[PBEsol] V2ZrBaO8 (No. 164) (remark: doubtful: two programs disagree under PBEsol): imaginary part of the refractive index at 589 nm = 0.000, imaginary part of the refractive index at 193 nm = 0.848
[HSE06] Co3Pd5 (P4/mmm): density of states N(E) averaged over approximately EF ± 0.2 eV = 0.367 states/eV per atom, electron spin polarization in an energy window around EF = -46.68 %, highest spin moment of any atom = 2.439 μ_B
[rVV10] AlGaTe2 (Cm): harmonic average of the effective mass of holes over crystal directions = 0.169 m_e
[PBEsol] Sn3Si (I-42d) (remark: doubtful: the k-mesh, or the interpolation on it, may be too coarse): density of states N(E) averaged over approximately EF ± 0.2 eV = 0.501 states/eV per atom
[PET-MAD-S 1.6 (machine-learned potential)] ZnCd3Te4 (No. 215): average volume per atom = 33.4 Å^3/atom
[BEEF-vdW] GaMg2SbN4 (No. 31): electron effective mass m* = 0.17 m_e
[v2-sregTM] Ga2NiCuZr8 (No. 89): density of states N(E) averaged over approximately EF ± 0.4 eV = 1.245 states/eV per atom
[r2SCAN] Au3AgSb (No. 15) (remark: without LO-TO splitting): highest optical phonon frequency at Γ = 130 cm^-1
[PBEsol] AlCo4Mn3 (No. 65): average volume per atom = 11.1 Å^3/atom
[PET-OMAD-S (machine-learned potential)] V3C (No. 63): formation energy from the elements = -0.41 eV atom⁻¹
[SevenNet-l3i5 (machine-learned potential)] TaZrSi (No. 189): formation energy from the elements = -0.66 eV atom⁻¹
[HSE06] Au2CuAg2 (No. 107): calculated E_gap = 0.00 eV
[r2SCAN] InPd2Hf (No. 123): elastic-constant Debye temperature TD = 230.4 K [measured: InPd2Hf (Heusler, Fm-3m): Debye temperature = 243 K (ceramic, calorimetric, specific heat)]
[PBEsol] SrCaCoMoO6 (I-4): average volume per atom = 11.6 Å^3/atom
[rVV10] Al2Mn3Si (No. 65): net magnetization = 1.02 μB/atom
[rVV10] Pb7SiC4 (No. 156), at 4 GPa: calculated E_gap = 0.00 eV
[HSE06] CdMgRb2F6 (No. 225), +2% biaxial strain in the (001) plane, other dimensions held: calculated E_gap = 7.05 eV
[HISS] RhIrV2 (No. 65), +1.8% shear strain between [100] and [001]: calculated E_gap = 0.00 eV
[HSE06] Al2In4PSb5 (No. 156) (remark: doubtful: it includes the strain energy of another functional's geometry): formation energy from the elements = -0.20 eV atom⁻¹
[PBEsol+U] CmCl3 (P63/m), +1.2% shear strain between [11-20] and [1-100]: net magnetization = 1.75 μB/atom
[HSE06] MgZn3S4 (P-43m): bulk modulus K = 71 GPa
[r2SCAN] InTlBr6 (R-3): bulk modulus K = 23 GPa
[HSE06+D3(BJ)] BiS2 (No. 12), +1.6% uniaxial strain along [001]: calculated smallest direct gap = 1.998 eV
[r²SCAN+D3(BJ)] C6F6 (No. 14): average distance from the F site to its first coordination shell = 1.329 Å